DFT results

tetragonal CsPb2Cl5 (space group I4/mcm) | a fit to the RPA's screening (on r²SCAN's bands) | inverse range of the screening 1.22 Å⁻¹
MgGa₂ (space group Cmcm, #63) | r²SCAN | formation energy -0.05 eV per atom; vs experiment: MgGa2 (phase not stated): formation enthalpy -34.2 kJ/mol, or -0.11815 eV/atom (referred to solid Mg and solid Ga)
fluorite-type LaH₂ | GGA-PBEsol | ratio of the highest to the lowest resistivity by direction 1.00 | phonon-limited resistivity at 300 K along the best direction 15.92 μΩ cm | resistivity at 300 K of a square wire 8 nm wide 31.9 μΩ cm | Drude lifetime of the electrons at 300 K 19.8 fs | plasma energy in PBEsol 3.94 eV | phonon-limited resistivity at 77 K by Ziman's formula 2.79 μΩ cm; vs experiment: LaH2 (Fm-3m): plasma energy 3.88 eV (film, ellipsometry)
AuSn2Sb7 (space group R3m) | GGA-PBEsol | formation energy -0.01 eV per atom
B2 LaMg (space group Pm-3m) | r²SCAN | density 4.29 g/cm³ | energy above competing phases -11 meV/atom | states at Fermi level 1.05 per eV per atom
VO₂F (space group Cc, #9) | HSE | theoretical band gap 2.98 eV
T′-La₂PdO₄ (space group I4/mmm, #139) | r²SCAN | density 7.16 g/cm³ | energy above competing phases 43 meV/atom | cohesive energy 6.15 eV/atom; vs experiment: density 7.177 g/cm³ (powder, X-ray)
Na₃Ba₂N (space group P3̄m1, #164) | r²SCAN | magnetic moment 0.00 μB per atom
KSbO₂ (space group Pbcm, #57) | evGW0 from r²SCAN | least direct gap by evGW0 4.98 eV
Cs2Zn10P3Br13 (space group Cm) | Slack's formula on r²SCAN+rVV10's elastic constants | lattice thermal conductivity at 300 K by Slack's formula 0.5 W/(m K)
Na2PdZnH6 (space group Fm-3m) | r²SCAN with the coupling to phonons | Sommerfeld coefficient γ in r2SCAN 3.73 mJ/(mol K²)
MgOsB₄ (space group Cmmm, #65) | time-dependent LDA | main peak of electron energy loss by TDDFT 22.3 eV
IrSn₂ (space group Fm3̄m, #225) | r²SCAN, for the best-conducting or the mean polarisation | energy of the lowest plasmon for the best-conducting or the mean polarisation 16.45 eV
Pb₃O₂(CO₃) (space group Cmc2₁, #36) | r²SCAN+rVV10 | density 8.18 g/cm³ | energy above competing phases 21 meV/atom | cohesive energy 4.88 eV/atom
Ba₂IrNbO₆ (space group Fm3̄m, #225) | r²SCAN+rVV10 | density 8.23 g/cm³ | energy above competing phases 3 meV/atom | cohesive energy 6.28 eV/atom
LiAlOS (space group P4/nmm, #129) | r²SCAN | magnetic moment 0.00 μB per atom
CsIO3 (space group R3m) | HSE | magnetic moment 0.00 μB per atom
Dy₄Ge₃S₁₂ (space group R3c, #161), temperature: 300 | r²SCAN | lattice thermal conductivity in its best direction at 300 K by the Boltzmann equation in r2SCAN 0.76 W/(m K) | mean lattice thermal conductivity with one isotope of each element at 300 K by the Boltzmann equation in r2SCAN 0.53 W/(m K) | share of the heat-carrying phonons' scattering that is by four-phonon collisions at 300 K by the Boltzmann equation in r2SCAN 21 % | free path beyond which half of the heat is carried at 300 K by the Boltzmann equation in r2SCAN 3.5 nm
KPdH4 (space group P4/mmm) | r²SCAN+rVV10 | spin polarisation of the current, negative for the minority spin 0.0 % | Fermi velocity 13.48 10⁵ m/s | lowest plasma frequency of any direction 1.27 eV | resistivity times mean free path 24.3 10⁻¹⁶ Ω m² | resistivity times mean free path, along the best axis 16.7 10⁻¹⁶ Ω m² | resistivity times mean free path, along the worst axis 241.5 10⁻¹⁶ Ω m²
K₂Pd₂In (space group P3̄m1, #164) | a learned potential, on a structure that the potential relaxed and DFT didn't | volume by a learned potential, on a structure that it relaxed and DFT didn't 34.76 Å³ per atom | formation energy by a learned potential, on a structure that it relaxed and DFT didn't -0.249 eV per atom | energy above rivals by a learned potential, on a structure that it relaxed and DFT didn't 122 meV per atom
Rb2CdSiO4 (space group P21) | r²SCAN | volume 16.9 Å³ per atom; vs experiment: Rb2CdSiO4 (C2221): volume 16.46 Å³/atom (diffraction)
AgGaSe₂ (space group P4̄m2, #115) | r²SCAN+rVV10 with independent particles and r²SCAN+rVV10's gap, where absorption reaches 1 per μm | photon energy at which absorption reaches 1 per μm 0.50 eV
Sc2PbC (space group P63/mmc) | r²SCAN, for the best-conducting or the mean polarisation (remark: above a zero of ε1 at 1.04 eV that is too damped to count) | energy of the lowest plasmon for the best-conducting or the mean polarisation 13.16 eV
InGaS₂ (space group R3m, #160) | r²SCAN+rVV10 | formation energy -0.69 eV per atom